First-principles data

rhombohedral ZnSiN2 (R3m, #160) | vdW-DF-cx | electron effective mass m* 0.21 mₑ
Mg2Cd2ZnHgO6 (Cm) | r²SCAN | mean interatomic distance between zinc and its 4 nearest neighbouring atoms 1.998 Å | mean interatomic distance between mercury and its 4 nearest neighbouring atoms 2.267 Å
orthorhombic tantalum oxide (Ta2O5) (Cmmm, #65), (010)-oriented surface, film thickness 13.1 Å | PBE | IP 5.61 eV
monoclinic iridium cobalt germanide (IrCoGe2) (P21, #4) | PBEsol | lowest q = 0 optical phonon frequency ν_opt (minus sign if imaginary) 70.34 cm-1
rhombohedral ordered In0.8Ga0.2As(11-20) (R3m, #160), film thickness 4.2 Å | r²SCAN (remark: doubtful: it includes the strain energy of another functional's geometry) | surface energy per unit area 0.46 J m-2
TiMoSi2 (Pmn21), (100) surface, 4.0 Å film | PBE | surface energy per unit area 1.92 J m-2
Ta2Nb4N3 (C2/m) | PET-OMAD-S (machine-learned potential) | bulk modulus 243 GPa
cubic barium zirconium tin oxide (Ba2ZrSnO6) (Fm-3m, #225) | HSE06 | computed width of the largest electronic gap close to E_F 5.481 eV | computed energy of the lowest unoccupied state relative to the highest occupied state 5.481 eV; vs experimental value: BaZr0.5Sn0.5O3 (alloy, Pm-3m): band gap 4.2 eV (UV-vis diffuse reflectance at room temperature)
ordered Sn0.5Ge0.5C, V(Ge)^{0} in a sheet, 32 atoms/cell | PBEsol | computed energy of the lowest unoccupied state relative to the highest occupied state 0.000 eV
4H-SnS2 (P63mc), sheet, 1 layer | PBEsol+D3(BJ) | cleaving energy 0.61 J m-2
WC-type NbN(11-20) (P-6m2, #187), film thickness 4.4 Å | PBE | E_vac − E_F 3.87 eV; vs experimental value: NbN (phase not stated): work function 3.92 eV
tetragonal ordered Hf0.5Ti0.5C (P4/mmm, #123) | PET-MAD-S 1.6 (machine-learned potential) | bulk modulus 222 GPa
orthorhombic titanium iridium silicide (TiIrSi2) (Pmn21, #31) | PET-OMat-S (machine-learned potential) (remark: without LO-TO splitting) | highest phonon wavenumber at q = 0 (without LO–TO splitting) 387 cm-1
trigonal AlGaNP(11-20) (P3m1, #156), film thickness 8.7 Å | optB86b-vdW | computed minimum direct band gap 0.708 eV
ordered Al0.25In0.75Se, Sn(In) (site 2 of 3) in a sheet, 1 out of 9 | r²SCAN | lattice parameter a 5.723 Å | lattice parameter b 7.996 Å | out-of-plane distance between the outermost atoms 3.664 Å | mean dopant-site bond length (CN = 4) 2.775 Å | change in the in-plane area per atom 0.184 %
trigonal ordered MoS1.25Se0.75 (P3m1, #156), In(Mo) (site 1 of 4), 1 out of 12 | PBE+D3(BJ) (remark: doubtful: the moment doesn't fit the electron count, so bands are partly filled on this k-mesh) | total spin magnetic moment of the cell 0.751 μ_B | largest atomic spin magnetic moment 0.187 μ_B
orthorhombic CoFe intermetallic (Cmmm, #65), (100)-oriented surface, film thickness 4.2 Å | PBEsol | nearest-neighbor distance averaged over all atoms 2.371 Å | vertical distance between the film's topmost and bottommost nuclei 2.695 Å | shortest interatomic distance 2.360 Å
trigonal MoHfCN (P3, #143), W(Mo) (6-fold site), 1 out of 9 | PBEsol | lattice parameter a 5.262 Å | cell parameter along the c axis 5.834 Å | mean dopant-site bond length (CN = 6) 2.131 Å | relative change in volume per atom 0.041 %
hafnium tin sulfide (Hf2SnS6), Sn(S)^{0} (next to 2 Hf and 1 Sn) in a sheet, 27 atoms/cell | r²SCAN | out-of-plane distance between the outermost atoms 3.975 Å | average displacement of first-nearest-neighbor atoms away from the defect site 0.150 Å | largest host-atom relaxation distance 0.517 Å
T2-Al2MgC2(10-11) (P-3m1, #164), film thickness 5.2 Å | PBEsol+D3 | electron affinity 2.34 eV
MnFe3Ni12 (P4/mmm), Co substituting for Ni (site 2 of 5), 4.17% Co | r²SCAN | density of states within about 0.4 eV of the Fermi energy 0.539 states/eV per atom | spin polarisation of the electronic states near the Fermi level -46.45 % | total spin magnetic moment of the cell 43.24 μ_B | largest atomic spin magnetic moment 3.446 μ_B
rhombohedral ordered InSe0.5S0.5 (R3m, #160), two-dimensional crystal, 1L | HSE06@PBE (remark: doubtful) | electron affinity 4.28 eV
Zr2TiPtSi4 (Pm) | PBE | lattice parameter a 5.040 Å | lattice parameter b 3.756 Å | cell parameter along the c axis 7.133 Å | β (conventional cell) 90.89 degrees
WMoS2O2 (Cmmm) | revPBE | density of states within about 0.4 eV of the Fermi energy 0.558 states/eV per atom
trigonal magnesium antimonide (Mg3Sb2) (P-3m1, #164), Li(i)^{0}, 45 atoms/cell | r²SCAN | computed width of the largest electronic gap close to E_F 0.506 eV | computed energy of the lowest unoccupied state relative to the highest occupied state 0.000 eV; vs experimental value: undoped Mg3Sb2 (α, P-3m1): band gap 0.82 eV (298 K)
IrCoGeSi (P21) | PBE (remark: without LO-TO splitting) | highest phonon wavenumber at q = 0 (without LO–TO splitting) 379 cm-1
Sr4Li4AlSn3 (P3m1) | SevenNet-l3i5 (machine-learned potential) | Voigt–Reuss–Hill shear modulus 13.96 GPa | VRH Young's modulus 35.61 GPa | maximum zone-centre vibrational frequency of the computational cell 293.2 cm-1 | ΔH_mix relative to SrLiSn (P63/mmc) and SrLiAl (P63/mmc) -6.972 meV/atom | ν (Hill average) 0.275 | longitudinal wave speed c_L in a polycrystal 3.506 km s⁻¹
tetragonal Ta4CN2 (I4/mmm, #139) | r²SCAN | lattice parameter a 4.411 Å | cell parameter along the c axis 8.639 Å
tetragonal hafnium zirconium nitride (HfZr2N3) (I4/mmm, #139), (001)-oriented surface, film thickness 6.9 Å | LDA | density of states within about 0.2 eV of the Fermi energy 0.345 states/eV per atom
monoclinic Te8S(100) (C2, #5), film thickness 14.7 Å | HSE06@PBE | IP 4.89 eV
tetragonal hafnium oxide (HfO2) (P42/nmc, #137) | PBEsol | lattice parameter a 3.570 Å | cell parameter along the c axis 5.141 Å | theoretical density 10.67 g cm⁻³ | nearest-neighbor distance averaged over all atoms 2.076 Å | shortest interatomic distance 2.076 Å; vs experimental value: HfO2 (phase not stated): density 10.108 g/cm³ (X-ray diffraction)
rhombohedral LuScSbBi (R3m, #160) | WC | volume per atom 26.8 Å3/atom